Simulation summary

DFT-r2SCAN predicts that Pt<sub>7</sub>Zn<sub>2</sub> in P-31m has a V/N of 14.9 Å3/atom.
PET-MAD-S 1.6 (machine-learned potential) predicts that HfZrCu3 in Cmcm has a V/N of 15.9 Å3/atom.
DFT-r2SCAN predicts that Ag<sub>2</sub>HgSI<sub>2</sub> in Cmc2<sub>1</sub> has a V/N of 31.7 Å3/atom. Measurements on it find a volume of 30.60 Å³/atom (diffraction).
r2SCAN+D3(BJ) predicts that delafossite ScAgO2 in R-3m has a V/N of 13.6 Å3/atom.
DFT-r2SCAN predicts that Ti3Cu4Si2 in P-62m has a V/N of 13.5 Å3/atom.
HSE12+SOC predicts that MgHg<sub>3</sub>S<sub>2</sub>Te<sub>2</sub> in Cm has a V/N of 29.5 Å3/atom.
DFT-PBEsol gives BiSb3Te6 in Imm2 a V/N of 31.1 Å3/atom.
PET-MAD-S 1.6 (machine-learned potential) predicts that LaScPd<sub>2</sub>Ga<sub>2</sub> in P-3m1 has a V/N of 20.2 Å3/atom.
DFT-r2SCAN gives K<sub>2</sub>Na<sub>2</sub>CuPdS<sub>4</sub> in Cm a V/N of 22.2 Å3/atom.
DFT-PBEsol gives Ni<sub>4</sub>Pd<sub>2</sub>InSn in Amm2 a V/N of 13.6 Å3/atom.
DFT-HSE06 gives Co2Hf3Si4 in C2/m a V/N of 14.8 Å3/atom.
DFT-r2SCAN gives Au8Zn2Sn in C2/m a V/N of 17.6 Å3/atom.
DFT-PBEsol predicts that AuCrTe<sub>2</sub> in R-3m has a V/N of 26.9 Å3/atom.
PET-MAD-S 1.6 (machine-learned potential) gives ZrTiPt<sub>2</sub>Si<sub>2</sub> in R3m a V/N of 17.9 Å3/atom.
DFT-PBEsol predicts that BeAg₂SnTe₄ in I-4, no. 82 has a V/N of 29.3 Å3/atom.
DFT-PBEsol gives Ba<sub>4</sub>TeI<sub>4</sub> in C2/m a V/N of 44.0 Å3/atom.
DFT-PBEsol gives VWPd<sub>4</sub> in P4/mmm a V/N of 14.3 Å3/atom.
DFT-PBEsol gives Nb<sub>2</sub>MoZn in P4/mmm a V/N of 16.0 Å3/atom.
PET-OMat-S (machine-learned potential) gives FeSi<sub>2</sub> in P4<sub>2</sub>/mnm a V/N of 14.8 Å3/atom. Experimentally, FeSi2 (P4/mmm) has a volume of 12.88 Å³/atom (diffraction).
SevenNet-l3i5 (machine-learned potential) gives V2Co5Ni in I4/mmm a V/N of 10.9 Å3/atom.
DFT-PBEsol gives zinc blende GaN a V/N of 11.4 Å3/atom. Experiment gives GaN (P63mc) a volume of 11.52 Å³/atom (diffraction).
DFT-PBEsol gives AgAlO<sub>2</sub> in I-42d a V/N of 12.5 Å3/atom. Experimentally, AgAlO2 (P63/mmc) has a volume of 11.09 Å³/atom (diffraction).
DFT-r2SCAN predicts that Au<sub>2</sub>Sb in P6<sub>3</sub>/mmc has a V/N of 21.9 Å3/atom.
MACE-MPA-0 (machine-learned potential) gives CsCO<sub>3</sub> in R-3c (remark: doubtful: it relaxed to a cell whose proportions differ from the given one's by over 8%) a V/N of 23.3 Å3/atom.
DFT-r2SCAN predicts that Y<sub>3</sub>NpSb<sub>4</sub> in Pm-3m has a V/N of 30.2 Å3/atom.
r2SCAN+rVV10 gives TiTaNiAu in P4mm a V/N of 15.3 Å3/atom.
TM gives NaLiMgZrSe4 in P2/m a V/N of 21.3 Å3/atom.
PET-OMat-S (machine-learned potential) gives CoPtNi<sub>2</sub>Si<sub>2</sub> in P4mm a V/N of 12.2 Å3/atom.
DFT-PBEsol predicts that Ta<sub>10</sub>IrPd in P-1 has a V/N of 17.0 Å3/atom.
PET-OMAD-S (machine-learned potential) predicts that CaWO4 in I41/a has a V/N of 12.8 Å3/atom. In the lab, it shows a volume of 13.04 Å³/atom (298 K, diffraction).
DFT-PBEsol gives KNa7O4 in Imm2 a V/N of 17.5 Å3/atom.
SevenNet-0+D3(BJ) (machine-learned potential) predicts that Sn<sub>3</sub>S<sub>2</sub>Se<sub>4</sub> in C2/m has a V/N of 24.4 Å3/atom.